Simulation summary

Ba3P2Se8 (space group P2_1/c, No. 14) | r2SCAN+rVV10 | compression modulus: 33 GPa
BiSc5Te4 (space group Immm) | r2SCAN+rVV10 | compression modulus: 69 GPa
La2AgGa (space group Fm-3m, No. 225) | DFT-r2SCAN | compression modulus: 54 GPa
TiTeS (space group P3m1, No. 156) | r2SCAN+rVV10 | compression modulus: 33 GPa
Cu5InP (space group P4/mmm, No. 123) | DFT-r2SCAN | compression modulus: 128 GPa
Ba9Zn4N (space group I4/m, No. 87) | DFT-r2SCAN | compression modulus: 17 GPa
Ba2AgIn2 (space group C2/m, No. 12) | DFT-r2SCAN | compression modulus: 31 GPa
Sc6In2CN (space group Fm-3m, No. 225) | DFT-r2SCAN | compression modulus: 109 GPa
Y2Au3Zn4Ga (space group P-4m2, No. 115) | DFT-r2SCAN | compression modulus: 101 GPa
PdAuIn2 (space group P-3m1, No. 164) | DFT-r2SCAN | compression modulus: 95 GPa
trigonal ferric phosphate | r2SCAN+U | compression modulus: 26 GPa [experiment: bulk modulus 24.2 GPa (high-pressure neutron powder diffraction)]
IrGaAl2 (space group Cmcm, No. 63) | DFT-r2SCAN | compression modulus: 131 GPa
ThIn3 (space group Pm-3m, No. 221) | DFT-r2SCAN | compression modulus: 72 GPa
La2PdCu2 (space group C2/m) | DFT-r2SCAN | compression modulus: 62 GPa
Sr3RuN3 (space group P6_3/m, No. 176) | DFT-r2SCAN | compression modulus: 65 GPa
aluminum monotelluride (space group P-6m2, No. 187) | r2SCAN+rVV10 | compression modulus: 25 GPa